DFT results

According to DFT-r2SCAN, alpha-SrCr2O4 has an atomic volume of 12.5 Å³ per atom. Experimentally, SrCr2O4 (Pmmn) has a volume of 12.51 Å³/atom (diffraction).
At the r2SCAN+rVV10 level, a (0 1 0) slab of Li4Pt3Zn2 (space group Cccm) shows a γ_surf of 1.19 J/m².
At the r2SCAN+rVV10 level, a (3 0 -1) slab of Be2Sn2AsP3 (space group C2) shows a γ_surf of 1.15 J/m².
According to DFT-r2SCAN, Hg2Cd2ZnTe5 (space group I-4m2) has an atomic volume of 33.9 Å³ per atom.
At the DFT-r2SCAN level, TiSn9O20 (space group C2/m) shows a κ_L along the highest-κ direction at room temperature (r2SCAN, BTE) of 28.08 W/m-K.
According to DFT-r2SCAN, SnSb2Te4 (space group R-3m) has a compression modulus of 23 GPa. In experiments on it, the bulk modulus is 31.6 GPa (300 K, high-pressure powder XRD).
At the r2SCAN+rVV10 level, KSmS2 (space group R-3m) shows a ΔE_f of -2.18 eV per atom.
According to r2SCAN+D4, a (0 1 0) slab of LaS5 (space group Cmcm) (remark: perhaps lowered by a distortion) has a γ_surf of 0.14 J/m².
At the DFT-r2SCAN level, wurtzite-derived ZnSiN2 shows an atomic volume of 10.3 Å³ per atom.
At the DFT-r2SCAN level, Ho4PtCu3 (space group Im-3m) shows a compression modulus of 92 GPa.
At the phonons at Γ and the response to a field (r2SCAN+rVV10) level, Ca3CdO4 (space group Cmmm) shows an AMSET input static dielectric constant ε_0 of 14.2 and an effective polar optical phonon energy of 66 meV.
According to r2SCAN+rVV10, Gd3ScO6 (space group Cmc2_1) has a compression modulus of 146 GPa.
At the a fit to the RPA's screening (on r2SCAN's bands) level, ZnAlAsS (space group R3m) shows a range-separation parameter μ of 1.22 Å⁻¹.
At the Boltzmann equation in r2SCAN+U level, Mn3(BO3)2 (space group Pnnm) (remark: without scattering by spins) shows a r2SCAN+U Boltzmann-transport phonon thermal conductivity anisotropy factor (highest/lowest direction) at room temperature of 1.11, a minimum over directions of the lattice thermal conductivity κ_l at room temperature from Boltzmann transport using r2SCAN with a Hubbard U correction of 3.98 W/m-K and an average κ_lat (r2SCAN+U, 300 K) of 4.21 W/m-K.
At the DFT-r2SCAN level, C54-TiSi2 shows a spin polarization of the current (negative for minority spin) of 0.00 %, a minimum plasma frequency over all directions of 5.12 eV, a highest Drude plasma frequency along any direction of 5.46 eV, a ρλ figure of merit of 12.1 10⁻¹⁶ Ω m², a resistivity times electron mean free path along the axis where the product is smallest of 10.7 10⁻¹⁶ Ω m² and a product of bulk resistivity and mean free path along the least favourable axis of 13.8 10⁻¹⁶ Ω m².
At the DFT-HSE06 level, Ga2Te5 (space group I4/m) shows a theoretical E_g (direct) of 1.55 eV. In experiments on Ga2Te5 (I4/m), the smallest direct gap is 1.36 eV (film, optical absorption corrected for scattering).
According to Boltzmann equation in r2SCAN+rVV10, BaAg2SiTe4 (space group I222) has a mean fractional phonon linewidth at room temperature from r²SCAN Boltzmann transport calculations of 34.93 %.
According to DFT-r2SCAN, the (130) surface of TaMo4 (space group I4/m) has a work function of 4.55 eV.
At the the RPA on the rivals' mixture (on r2SCAN's orbitals) level, Ag3Sn (space group I4/mmm) shows a ΔE_RPA relative to the competing phase mixture of 2 meV/atom.
According to HSE06+D3, wurtzite InAs (space group P63mc) has a theoretical E_g (direct) of 0.65 eV, a density of 5.76 g cm⁻³ and a ΔE vs. competing phases of 9 meV/atom. As measured, InAs (wurtzite, P63mc) has a band gap of 0.48 eV (nanostructure, 10 K, polarized photocurrent spectroscopy). As measured, InAs (zincblende, F-43m) has a density of 5.7 g/cm³ (298 K).
According to r2SCAN+rVV10, Sn2SiS6 (space group C2/c) has a compression modulus of 17 GPa.
According to PBEsol+DMFT at 600 K with a fixed double counting, MnFe3O5 (space group Cmcm) (double counting: fixed, bands: pbesol, kelvin: 600) has a magnetic-ion character at the poorer band edge in DMFT, set to 0 if gapless or if a wide band determines the gap of 0.00 %.
According to DFT-r2SCAN, Zr3FeCo8 (space group R3m) has a ΔE_f of -0.18 eV per atom.
According to DFT-r2SCAN, Na3Cd2Cl7 (space group Cmc2_1) has a net magnetic moment μ of 0.00 μB per atom.
At the r2SCAN, from the optical spectrum level, Y5Si3H (space group P63/mcm) shows a Drude plasma frequency of 2.14 eV.
According to DFT-r2SCAN, LiScSiO4 (space group Pnma) has a density of 3.20 g cm⁻³, a ΔE vs. competing phases of -14 meV/atom and an E_coh of 6.32 eV per atom.
According to Boltzmann equation in the hybrid HSE06, ScMo2O6 (space group P2_1) (remark: without scattering by spins) has a lattice thermal conductivity anisotropy ratio κ_max/κ_min at room temperature (BTE, HSE06) of 1.23, a phonon thermal conductivity κ_ph in the direction where it is lowest, from the Boltzmann equation with HSE06 at room temperature of 8.69 W/m-K and a Tr(κ_ph)/3 at room temperature at the HSE06 level of 9.6 W/m-K.
According to r2SCAN+rVV10, Ba2CdS3 (space group Pnma) has a ΔE_f of -1.93 eV per atom.
At the r2SCANh level, GaAl2P3 (space group Cc) shows a theoretical bandgap energy of 2.38 eV.
According to AMSET without the carriers' screening of phonons (r2SCAN's bands fitted to HSE06's, with spin-orbit coupling), ZnIn2GeN4 (space group I-42m) has a POP share of the total electron scattering rate at 600 K (pure crystal) of 95 %, an n-type power factor anisotropy at 600 K (AMSET, best-axis peak over worst-axis value at the same doping) of 1.1, an AMSET power factor at 600 K and optimal electron doping along the most favourable axis of 4.8 μW/(cm K²), an AMSET n-type conductivity at 600 K for n = 10¹⁹ cm⁻³ of 239 S/cm and a μ_n from AMSET at 600 K and 10¹⁹ electrons/cm³ of 149 cm2/V·s.
According to DFT-r2SCAN, hexagonal CaAl2O4 (temperature: 600) has a lattice thermal conductivity along the c axis at 600 K (BTE, r2SCAN) of 1.91 W/m-K.
At the Boltzmann equation in r2SCAN+rVV10 level, Cd2ZnTe3 (space group Cc) shows a relative coherence contribution to the lattice thermal conductivity at room temperature (BTE, r2SCAN) of 3.04 %, a lattice thermal conductivity anisotropy ratio κ_max/κ_min at room temperature (BTE, r2SCAN) of 1.14, a worst-direction phonon thermal conductivity k_ph at room temperature (Boltzmann transport, r2SCAN) of 3.78 W/m-K, a mean fractional phonon linewidth at room temperature from r²SCAN Boltzmann transport calculations of 1.87 % and an average lattice thermal conductivity at room temperature (r2SCAN+rVV10) of 3.97 W/m-K.